Simulation summary

laurite (ruthenium disulfide)
functional: PBE
Voigt–Reuss–Hill shear modulus: 122.2 GPa
Hill Young's modulus EH: 296.9 GPa
C11: 402.9 GPa
C12: 58.44 GPa
C44: 96.89 GPa

LuGaAl2O6 (R3)
functional: MACE-MPA-0 (machine-learned potential)
Voigt–Reuss–Hill shear modulus: 92.88 GPa
Hill Young's modulus EH: 238.2 GPa
C11: 356.3 GPa
C12: 161.2 GPa
C13: 95.78 GPa
C33: 261.9 GPa

In2GaAlO6 (P-6m2)
functional: MACE-MPA-0 (machine-learned potential)
Voigt–Reuss–Hill shear modulus: 77.39 GPa
Hill Young's modulus EH: 201.2 GPa
C11: 255.0 GPa
C12: 135.4 GPa
C13: 114.9 GPa
C33: 269.2 GPa

CdHgS2 (Pmn21)
functional: PET-MAD-S 1.6 (machine-learned potential)
Voigt–Reuss–Hill shear modulus: 14.05 GPa
Hill Young's modulus EH: 38.96 GPa
Poisson's ratio (Hill): 0.387
polycrystalline longitudinal elastic wave velocity vl: 3.538 km/s
S-wave velocity of the polycrystalline material: 1.520 km/s
θD from the mean sound velocity: 173.2 K

Cu2AgAl (Fm-3m)
functional: MACE-MPA-0 (machine-learned potential)
Voigt–Reuss–Hill shear modulus: 19.12 GPa
Hill Young's modulus EH: 54.36 GPa
C11: 116.3 GPa
C12: 114.9 GPa
C44: 60.56 GPa
Poisson's ratio (Hill): 0.421

PtGe4Se2Te3 (Cm)
functional: PET-MAD-S 1.6 (machine-learned potential)
Voigt–Reuss–Hill shear modulus: 12.14 GPa
Hill Young's modulus EH: 33.64 GPa
Poisson's ratio (Hill): 0.385
polycrystalline longitudinal elastic wave velocity vl: 3.027 km/s
S-wave velocity of the polycrystalline material: 1.307 km/s
θD from the mean sound velocity: 152.4 K

trigonal Se (P3121)
functional: LDA
remark: doubtful: it relaxed to a cell whose proportions differ from the given one's by over 8%
Voigt–Reuss–Hill shear modulus: 25.46 GPa
Hill Young's modulus EH: 62.72 GPa
C11: 52.52 GPa
C12: 14.71 GPa
C13: 37.03 GPa
experimental value: shear modulus 6.46 GPa (gray), Young's modulus 24 GPa, C11 19.8 GPa (at room temperature, on a single crystal), C12 7.3 GPa (trigonal, single crystal, 298 K), C13 25.2 GPa (trigonal, single crystal, 298 K)

HfSn4S8Se2 (P3m1)
functional: PET-MAD-S 1.6+D3(BJ) (machine-learned potential)
Voigt–Reuss–Hill shear modulus: 21.48 GPa
Hill Young's modulus EH: 53.97 GPa
C11: 126.6 GPa
C12: 39.13 GPa
C13: 11.58 GPa
C33: 33.06 GPa

sphalerite (zinc sulfide)
functional: PET-MAD-S 1.6 (machine-learned potential)
Voigt–Reuss–Hill shear modulus: 34.33 GPa
Hill Young's modulus EH: 89.39 GPa
C11: 103.0 GPa
C12: 61.26 GPa
C44: 47.96 GPa
experimental value: shear modulus 33 GPa (cubic, 293 K, polycrystal average from single-crystal data), Young's modulus 74.5 GPa (zinc blende), C11 100 GPa (sphalerite, single crystal, 298 K), C12 62.7 GPa (zinc blende), C44 44.83 GPa (cubic, single crystal, 300 K, ultrasonic)

PdPtCo2O4 (C2/m)
functional: SevenNet-l3i5 (machine-learned potential)
Voigt–Reuss–Hill shear modulus: 43.68 GPa
Hill Young's modulus EH: 123.5 GPa

Ba5Cl2Br8 (P4/n)
functional: PET-OMAD-S (machine-learned potential)
Voigt–Reuss–Hill shear modulus: 10.35 GPa
Hill Young's modulus EH: 27.13 GPa
C11: 45.27 GPa
C12: 22.52 GPa
C13: 18.05 GPa
C33: 23.40 GPa

In7CCl12 (R-3)
functional: PET-MAD-S 1.6 (machine-learned potential)
Voigt–Reuss–Hill shear modulus: 9.05 GPa
Hill Young's modulus EH: 24.23 GPa
C11: 36.37 GPa
C12: 16.84 GPa
C13: 18.57 GPa
C33: 45.94 GPa

diamond cubic Si (Fd-3m)
functional: PBE
Voigt–Reuss–Hill shear modulus: 62.69 GPa
Hill Young's modulus EH: 152.3 GPa
C11: 153.2 GPa
C12: 56.79 GPa
C44: 74.75 GPa
experimental value: shear modulus 64.1 GPa, Young's modulus 160 GPa (roughly), C11 165.8 GPa (cubic, 298 K), C12 63.94 GPa (diamond, single crystal), C44 79.6 GPa (single crystal, 298 K, adiabatic)

Al2AsP (R3m)
functional: MACE-MPA-0+D3(BJ) (machine-learned potential)
Voigt–Reuss–Hill shear modulus: 38.15 GPa
Hill Young's modulus EH: 101.1 GPa
C11: 156.3 GPa
C12: 69.62 GPa
C13: 61.27 GPa
C33: 168.3 GPa

Hf5CN4 (R-3m)
functional: PET-OMat-S (machine-learned potential)
Voigt–Reuss–Hill shear modulus: 147.8 GPa
Hill Young's modulus EH: 370.1 GPa
C11: 439.2 GPa
C12: 144.0 GPa
C13: 166.0 GPa
C33: 411.1 GPa

B1 indium nitride
functional: AM05
Voigt–Reuss–Hill shear modulus: 102.3 GPa
Hill Young's modulus EH: 257.5 GPa
C11: 282.6 GPa
C12: 125.2 GPa
C44: 122.0 GPa

HfWN2 (C2/m)
functional: PET-OMAD-S (machine-learned potential)
Voigt–Reuss–Hill shear modulus: 174.8 GPa
Hill Young's modulus EH: 437.5 GPa
Poisson's ratio (Hill): 0.252
polycrystalline longitudinal elastic wave velocity vl: 5.933 km/s
S-wave velocity of the polycrystalline material: 3.417 km/s
θD from the mean sound velocity: 510.6 K

HfZrTiN3 (P3m1)
functional: SevenNet-l3i5 (machine-learned potential)
Voigt–Reuss–Hill shear modulus: 123.8 GPa
Hill Young's modulus EH: 319.8 GPa
C11: 399.3 GPa
C12: 167.4 GPa
C13: 189.8 GPa
C33: 407.1 GPa

BaAl2HfO6 (P4/mmm)
functional: PET-OMat-S (machine-learned potential)
Voigt–Reuss–Hill shear modulus: 114.5 GPa
Hill Young's modulus EH: 285.4 GPa
C11: 301.9 GPa
C12: 166.8 GPa
C13: 108.5 GPa
C33: 318.4 GPa

NaGaTe2 (I4/mcm), in the NaInTe2 lattice
functional: PBEsol
Voigt–Reuss–Hill shear modulus: 5.16 GPa
Hill Young's modulus EH: 14.01 GPa
C11: 21.61 GPa
C12: 20.94 GPa
C13: 1.48 GPa

Rb2Cs2PBr (R-3m), in the Rb2Cs2PCl lattice
functional: PBE
Voigt–Reuss–Hill shear modulus: 4.24 GPa
Hill Young's modulus EH: 11.15 GPa
C11: 18.54 GPa
C12: 9.09 GPa
C13: 7.14 GPa
C33: 11.04 GPa

rock-salt TiN (Fm-3m)
functional: GFN1-xTB (tight binding)
Voigt–Reuss–Hill shear modulus: 102.7 GPa
Hill Young's modulus EH: 269.0 GPa
C11: 372.9 GPa
C12: 167.1 GPa
C44: 102.5 GPa
Poisson's ratio (Hill): 0.310
experimental value: shear modulus 173 GPa (Brillouin scattering), Young's modulus 450 GPa (298 K), C11 625 GPa (cubic), C12 165 GPa (cubic), C44 163 GPa (cubic), Poisson's ratio 0.222 (ceramic, hot isostatically pressed at 180 MPa, about 99.3% dense, vibrating discs)

Li3NbS2Te2 (Cmm2)
functional: PET-OMat-S (machine-learned potential)
Voigt–Reuss–Hill shear modulus: 7.32 GPa
Hill Young's modulus EH: 19.86 GPa

Ga4P3As (Amm2)
functional: MACE-MPA-0+D3(BJ) (machine-learned potential)
Voigt–Reuss–Hill shear modulus: 41.12 GPa
Hill Young's modulus EH: 105.9 GPa
Poisson's ratio (Hill): 0.288
calculated Vickers hardness (empirical relation): 6.209 GPa
polycrystalline longitudinal elastic wave velocity vl: 5.573 km/s
S-wave velocity of the polycrystalline material: 3.042 km/s